Simulation summary

AgBiW2O8 (space group C2/m); r2SCAN+rVV10, averaged at 300 K; ⟨m_h*⟩ 4.21 m₀
ScNiAsO (space group P4/nmm); DFT (r2SCAN); volume per atom 13.9 Å^3/atom
Au2CdIn2 (space group P63/mmc), point defect Vac_Au⁰; DFT (r2SCAN); net moment change per monovacancy (ΔM_vac) 0.00 μB
luzonite Ga3AlAs4; the study of doping limits (r2SCAN+rVV10, against HSE06's band edges); E_pin(p-type) − E_VBM -0.61 eV; n-type doping limit below the CBM -0.13 eV
LiBeSb (space group P63mc); r2SCAN+rVV10; ρ 4.53 g cm⁻³; E_compound − E_competing phases 13 meV atom⁻¹; cohesive energy 3.09 eV per atom
ErCu3Se3 (space group P-31m); hybrid DFT (HSE06) (remark: 4f levels left out); calculated minimum direct band gap 2.01 eV
Li2AgIn (space group F-43m); DFT (r2SCAN); K_0 49 GPa
Li5Cu2Ge2 (0001) (space group P-3m1); DFT (r2SCAN) (remark: on (0001), O next to Li, H to Cu and Ge); E_FS(H2O dissociation, adjacent fragments, r²SCAN) -0.54 eV
Mg3SnV16O36 (space group I4); r2SCAN+U; ρ 4.03 g cm⁻³; E_compound − E_competing phases 78 meV atom⁻¹
Y3RuGa3 (space group Cmcm); DFT (r2SCAN); calculated band gap 0.00 eV
trechmannite (AgAsS2); hybrid DFT (HSE06); calculated minimum direct band gap 2.48 eV; calculated E_gap with SO coupling 2.33 eV [expt.: AgAsS2 (phase not stated): smallest direct gap 2.14 eV (293 K, photoconductivity spectral maximum), band gap 2.11 eV (295 K, indirect, polarization parallel to crystal axis, indirect absorption edge)]
CrVO4-type InVO4, ion: Ag, by: interstitial, directions: 1; HSE06 (on a learned potential's structures, which DFT didn't relax again where its forces were small, with any size correction from that potential's own relaxations, and in HSE06's lattice); silver interstitial migration energy along the most favorable pathway (HSE06) 2.099 eV
In2Te2S (space group Imm2); hybrid DFT (HSE06); calculated band gap 1.87 eV
Na5GaGe2 (space group P21/m), (001) surface; DFT (r2SCAN) (remark: on (001), C next to Na, H to Ge and Na); E_a(CH4* dissociation, r2SCAN) 1.67 eV; activation barrier E_a for dissociative adsorption of CH4(g) calculated with the r2SCAN functional 1.577 eV; transition-state (TS) energy for CH4 splitting at the r2SCAN level 1.58 eV
Zn2TeSe (space group R3m), Ge on Te's site; the study of a defect (r2SCAN+rVV10, against HSE06's band edges, with one trapped carrier's self-interaction removed); mid-gap defect formation energy in the most favourable chemical-potential limit 1.76 eV; defect formation energy at mid-gap on the lowest-energy site under the most favorable growth conditions 1.76 eV
Ca3Ru4Ga4 (space group I-43m); DFT (r2SCAN); K_0 98 GPa
Sn2Te2Se (space group Pnma); hybrid DFT (HSE06); calculated band gap 0.14 eV
Pd5AuBi2 (space group Pmma); RPBE; E_ads(C) from RPBE 2.50 eV
ScZnIn2 (space group P4/mmm); r2SCAN+rVV10; shear modulus 51 GPa; elastic modulus 125 GPa
Zr2AlN (space group P63/mmc); r2SCAN+rVV10; volume per atom 16.3 Å^3/atom
UCo2Ge2 (1 0 3) (space group I4/mmm); DFT (r2SCAN); E_ad of Cl using r²SCAN -1.401 eV
LiPdAl2 (space group Fm-3m); DFT (r2SCAN); volume per atom 13.9 Å^3/atom [expt.: volume 13.81 Å³/atom (diffraction)]
Li3Ti2V3O10 (space group P-1); hybrid DFT (HSE06); calculated band gap 2.54 eV
Zr2AuSb3 (space group P-4m2); r2SCAN+rVV10; shear modulus 24 GPa; elastic modulus 66 GPa
Bi8HgGe7Se20 (space group P3m1); DFT (LDA); shear modulus 28 GPa; elastic modulus 71 GPa
SrRu2Ga2C (space group P4/mmm); DFT (r2SCAN); enthalpy of formation -0.35 eV per atom
NiAs-type RhBi; r2SCAN+rVV10; volume per atom 20.7 Å^3/atom [expt.: volume 20.55 Å³/atom (diffraction)]
Mn3WO6 (space group R-3), (21-34) surface; r2SCAN+U; surface energy σ 0.97 J/m2
N4S4O2 (space group P21/c); r2SCAN+rVV10; volume per atom 15.9 Å^3/atom
RbCdBr3 (space group Pnma); a hybrid's calculation of manganese's light (HSE06 ΔSCF on r2SCAN+U's structure, scaled to measurement); Mn²⁺ emission energy 1.989 eV
LaAl4 (1 0 3) (space group I4/mmm); DFT (r2SCAN); surface energy σ 0.85 J/m2
La2C2F (space group C2/m); DFT (r2SCAN); volume per atom 17.6 Å^3/atom